Simulation summary

| Compound | Space group | System | Method | Remark | Calculated energy gap [eV] | expt. |
|---|---|---|---|---|---|---|
| rhombohedral ScAgTe₂ | R3m, No. 160 | - | TPSSh | - | 0.81 | - |
| tetragonal WMn₂Pt | P4/mmm, No. 123 | +1.6% uniaxial strain along [110], other dimensions held | PBEsol+DMFT | - | 0.00 | - |
| orthorhombic CsH₂I | Pmmn, No. 59 | +2.4% biaxial strain in the (001) plane, other dimensions held | evGW@r2SCAN | - | 7.86 | - |
| rhombohedral K₂H₆PbO₆ | R3̄, No. 148 | - | DFT-LDA | - | 2.32 | - |
| InTe | Cm | - | rev-vdW-DF2 | - | 0.21 | InTe (I4/mcm): band gap = 0.22 eV (polycrystal, optical absorption) |
| ZrSSe | R-3m | on the lattice of PtSSe | rVV10 | - | 0.00 | unstrained ZrSSe (alloy, P-3m1): band gap = 1.32 eV (optical absorption) |
| trigonal Na₂ZrAs₂ | P3̄m1, No. 164 | - | HSE | - | 0.39 | - |
| tetragonal Ta₅Pd₂ | I4/mmm, No. 139 | - | HISS | - | 0.00 | - |
| monoclinic ordered AlTe₀.₂₅Se₀.₅S₀.₂₅ | Pm, No. 6 | - | HISS+SOC | - | 1.99 | - |
| CdHgZn2Se4 | Cm | - | LDA+U | doubtful: the gap is so narrow that the bands may be crossed or inverted | 0.12 | - |
| cubic In₄Sb₃Bi | P4̄3m, No. 215 | - | GGA-PBEsol | - | 0.00 | - |
| rhombohedral ZnS | R3m, No. 160 | +4.5% biaxial strain in the (0001) plane | DD-r2SCANH | - | 3.38 | unstrained ZnS (sphalerite, F-43m): band gap = 3.6 eV (at Γ) |
| Al4P3Sb | Amm2 | -1.2% uniaxial strain along [100] | HSE | - | 0.84 | - |
| Sr2Al3Ge | Pmm2 | - | HSE | - | 0.00 | - |
| cubic FrCsAgInCl₆ | F4̄3m, No. 216 | - | HLE16 | - | 2.75 | - |
| monoclinic Pb₂O₃ | P2₁/c, No. 14 | at 4 GPa | r2SCAN50 | - | 4.47 | - |